Computed values

DFT (PBEsol) gives Na (sodium) (Im-3m, No. 229) (-0.5% (110) biaxial strain) (remark: doubtful) a mean atomic volume of 36.2 A^3/atom. In experiments on unstrained Na (Im-3m), the volume is 37.98 Å³/atom (78 K, diffraction).
PET-MAD-S 1.6 (machine-learned potential) predicts that δ′-niobium nitride (-1% (0001) biaxial strain) has a mean atomic volume of 10.5 A^3/atom. Measurements on unstrained NbN (P63/mmc) find a volume of 10.55 Å³/atom (diffraction).
PET-OMAD-S+D3(BJ) (machine-learned potential) predicts that double perovskite Ba2CdWO6 has a mean atomic volume of 14.2 A^3/atom.
DFT (PBEsol) gives C15 HfW2 (Fd-3m) (+1% uniaxial strain along [111]) a mean atomic volume of 17.9 A^3/atom. When unstrained HfW2 (Fd-3m) is measured, the volume is 18.28 Å³/atom (diffraction).
DFT (PBEsol) predicts that phi-AgIn2 (I4/mcm, No. 140) (-1% (001) biaxial strain) has a mean atomic volume of 21.5 A^3/atom. When unstrained AgIn2 (I4/mcm) is measured, the volume is 22.17 Å³/atom (diffraction).
PET-OMat-S (machine-learned potential) predicts that T2-MgAl2C2 has a mean atomic volume of 11.5 A^3/atom. In experiments on it, the volume is 11.49 Å³/atom (298 K, diffraction).
DFT (PBEsol) gives LaYSn6 (Fm-3m) a mean atomic volume of 25.8 A^3/atom.
DFT (LDA) gives cubic lithium sulfide a mean atomic volume of 14.4 A^3/atom. In the lab, it shows a volume of 15.62 Å³/atom (diffraction).
DFT (PBEsol) predicts that antifluorite potassium selenide (3 GPa) has a mean atomic volume of 32.2 A^3/atom. Experiment gives K2Se (Fm-3m) at ambient pressure a volume of 37.69 Å³/atom (diffraction).
DFT (PBEsol) gives AlBP2 (P-4m2) (-2.25% biaxial strain in the (110) plane) a mean atomic volume of 15.3 A^3/atom.
DFT (LDA) predicts that AgIr3 (Pm-3m, No. 221) has a mean atomic volume of 14.3 A^3/atom.
DFT (PBEsol) gives MgZn2O3 (I-4m2, No. 119) a mean atomic volume of 11.8 A^3/atom.